DFT results

| crystal | space group | case | theory | incompressibility [GPa] | observed |
|---|---|---|---|---|---|
| smithsonite (ZnCO3) | R-3c | at 5 GPa | PBEsol | 156 | ZnCO3 (R-3c) at ambient pressure: bulk modulus = 124 GPa (compression equation of state) |